Computed values

lanthanum hafnium oxide pyrochlore; revPBE+D3; mean atomic volume: 14 Å³ per atom
δ-TaN (Fm-3m); B3LYP; mean atomic volume: 11 Å³ per atom [expt.: TaN (P6/mmm): volume 11.28 Å³/atom (diffraction)]
α-Sn (Fd-3m); BEEF-vdW; mean atomic volume: 38 Å³ per atom [expt.: volume 34.19 Å³/atom (diffraction)]
monoclinic Cu6Sn5; vdW-DF3-opt2; mean atomic volume: 18 Å³ per atom [expt.: volume 17.78 Å³/atom (diffraction)]
body-centered cubic molybdenum; revTPSS; mean atomic volume: 15 Å³ per atom [expt.: volume 15.59 Å³/atom (diffraction)]
wurtzite copper(I) hydride; HSE06+D3; mean atomic volume: 8 Å³ per atom [expt.: volume 8.36 Å³/atom (diffraction)]
tetragonal cadmium telluromolybdate (CdMoTeO6) (P-421m); HSEsol; mean atomic volume: 14 Å³ per atom [expt.: volume 14.05 Å³/atom (diffraction)]
half-Heusler HfPdSn; GGA-PBE; mean atomic volume: 22 Å³ per atom [expt.: volume 20.83 Å³/atom (diffraction)]
orthorhombic KV2O4(IO3)3 (Ima2); GGA-PBEsol; mean atomic volume: 15 Å³ per atom [expt.: volume 15.30 Å³/atom (293 K, diffraction)]
monazite neodymium orthophosphate; r²SCAN+rVV10; mean atomic volume: 12 Å³ per atom [expt.: volume 12.14 Å³/atom (diffraction)]
orthorhombic perovskite silver niobium oxide (Pbcm); RPBE; mean atomic volume: 13 Å³ per atom [expt.: volume 12.15 Å³/atom (292 K, diffraction)]
Ba3Cr2O8 (R-3m); PBE+D3; mean atomic volume: 16 Å³ per atom [expt.: volume 15.74 Å³/atom (diffraction)]
tetragonal Ti2Ag (I4/mmm); revPBE+D3; mean atomic volume: 16 Å³ per atom
orthorhombic LaNi (Cmcm); r²SCAN; mean atomic volume: 23 Å³ per atom
strontium dicarbide-I; PBE0; mean atomic volume: 19 Å³ per atom [expt.: volume 19.09 Å³/atom (diffraction)]
pyrite-type nickel disulphide; r²SCAN; mean atomic volume: 15 Å³ per atom [expt.: volume 15.24 Å³/atom (135 K, diffraction)]